DFT results

[MACE-MPA-0 (machine-learned potential)] monoclinic AlGa5N3Sb3 (space group #8): formation energy per atom = -0.1 eV atom⁻¹
[PET-MAD-S 1.6 (machine-learned potential)] WMo8 (space group I4/mmm), neutral W-on-Mo antisite (next to 6 Mo and 2 W), 27-atom cell, W-rich: E_f = 0.0 eV
[MGGAC] trigonal In6Pd2Rh (11-20) (space group #164), 4.5 Å film (remark: doubtful): density of states N(E) averaged over approximately E_F ± 0.2 eV = 0.605 states/eV per atom
[OFR2] orthorhombic Ga3AsSb2 (space group #25), neutral point defect V_Ga (site 3 of 4), 24-atom cell, from the pure elements (remark: doubtful: it includes the strain energy of another functional's geometry): E_f = 2.6 eV
[AM05] Ge3Si6C (space group Imm2), neutral Ge vacancy (site 3 of 3), 50-atom cell, from the pure elements (remark: doubtful: it includes the strain energy of another functional's geometry): E_f = 1.7 eV
[r2SCAN+SOC] orthorhombic Cu10MgSr (space group #47), neutral point defect V_Cu (site 3 of 5), 24-atom cell, from the pure elements (remark: doubtful: it includes the strain energy of another functional's geometry): E_f = 0.9 eV
[HISS] monoclinic ordered In0.5Ga0.5S (space group #11): theoretical lowest direct band-gap energy E_dir = 2.232 eV
[r2SCAN] ZrPt4Pd (space group Cmcm), (010) surface, 5.9 Å film: E_vac − E_F = 4.7 eV
[HSE06] shortite Ca2Na2C3O9: theoretical max. energy gap near E_F = 6.569 eV, theoretical E_LUMO − E_HOMO = 6.569 eV; vs experimental value: optical gap = 6.05 eV (powder, UV cutoff edge in diffuse reflectance)
[rev-vdW-DF2] cubic MoW2Ta (110) (space group #216), 6.7 Å film: E_vac − E_F = 4.9 eV
[r2SCAN+rVV10] orthorhombic magnesium orthovanadate (Mg3V2O8) (space group #64), point defect Ti_V, 1 in 4: substitution energy = 1.0 eV
[PET-OMat-S (machine-learned potential)] orthorhombic In2AuPd8 (010) (space group #71), 10.6 Å film: surface energy per unit area = 1.2 J m⁻²
[PBEsol+SOC] rhombohedral CoW (11-20) (space group #166), 5.4 Å film (remark: doubtful: it includes the strain energy of another functional's geometry): surface energy per unit area = 2.7 J m⁻²
[HSE06] Al2AuZr, (001) film, about 13 Å thick (on the ordered crystal's own axes), with Sn for the outermost Al: theoretical energy gap = 0.0 eV
[GW (G₀W₀@r2SCAN)] Li2TeO4 (space group P4122): theoretical energy gap = 5.2 eV
[PBEsol] monoclinic HgCdBeTe3 (space group #8): electron effective mass m* = 0.08 m_e
[HSE06] orthorhombic ordered Hf0.25Ti1.75N (010) (space group #44), 10.4 Å film: E_vac − E_F = 3.6 eV
[HSE06] rhombohedral ordered Ga0.75Al0.25P0.75Sb0.25 (space group #160), neutral point defect V_Sb, 32-atom cell, from the pure elements (remark: doubtful: it includes the strain energy of another functional's geometry): E_f = 2.2 eV
[HSE06] monoclinic Ca4SrBaO6 (space group #12): theoretical energy gap = 4.4 eV
[TM] trigonal Al2In2N3P (11-20) (space group #156), 8.5 Å film: conduction band minimum below the vacuum level = 4.2 eV
[optB88-vdW] monoclinic CuRbTe3 (001) (space group #15), 7.7 Å film (remark: doubtful: it includes the strain energy of another functional's geometry): surface energy per unit area = 0.3 J m⁻²
[PBEsol] cubic RuNaRb2F6 (110) (space group #225), 12.0 Å film: theoretical energy gap = 0.0 eV
[PBEsol] rhombohedral AlPtLa2 (space group #160): density of states N(E) averaged over approximately E_F ± 0.2 eV = 0.815 states/eV per atom, Fermi velocity averaged over the Fermi surface = 3.465 10⁵ m/s, G_VRH = 33.72 GPa, E_Hill = 82.27 GPa, elastic stiffness c11 = 126.0 GPa, elastic stiffness c12 = 39.72 GPa
[rVV10] CaGe3S4 (space group Pm): bulk modulus B_0 = 45 GPa
[HSE06] monoclinic ordered MgHf0.5Ti0.5N2 (space group #10), neutral point defect V_Mg (site 1 of 2), 32-atom cell (remark: doubtful: the moment doesn't fit the electron count, so bands are partly filled on this k-mesh): theoretical max. energy gap near E_F = 1.491 eV, theoretical E_LUMO − E_HOMO = 0.000 eV, total spin magnetic moment of the cell = 0.750 μ_B, highest spin moment of any atom = 0.144 μ_B
[GAM] MgCu3Zn9 (space group P-1), neutral Mg-on-Cu antisite (next to 2 Cu and 8 Zn), 26-atom cell: density of states N(E) averaged over approximately E_F ± 0.4 eV = 0.298 states/eV per atom
[r2SCAN+D3(BJ)] trigonal InGeTe3 (space group #162), sheet, 4 layers: theoretical energy gap = 0.9 eV
[r2SCAN+D3(BJ)] trigonal SnHf2S4Se2 (space group #156), point defect Bi_S (site 4 of 4), 1 in 16: unit-cell parameter a = 3.688 Å, cell parameter along the c axis = 18.28 Å, average nearest-neighbor distance at the 3-coordinate dopant site = 3.015 Å, relative change in volume per atom = 1.324 %
[PBEsol] tetragonal FeCuSr2O3S (100) (space group #129), 3.8 Å film (remark: doubtful: a reported test of magnetic order or of stability may not show what is said of it): net spin moment = 0.6 μB per atom
[r2SCAN] triclinic NbZr3Hf (space group #2): unit-cell parameter a = 3.119 Å, lattice constant b = 7.699 Å, cell parameter along the c axis = 9.916 Å, calculated density = 8.224 g/cm^3, ⟨d_NN⟩ = 2.911 Å, minimum nearest-neighbour distance = 2.686 Å
[PBEsol] SnAuBa, (11-20) film, about 12 Å thick, with Ge for the outermost Sn: E_vac − E_F = 3.3 eV
[r2SCAN+rVV10] orthorhombic vanadium(III) oxide chloride (VOCl) (space group #59), sheet, 1 layer: highest spin moment of any atom = 1.862 μ_B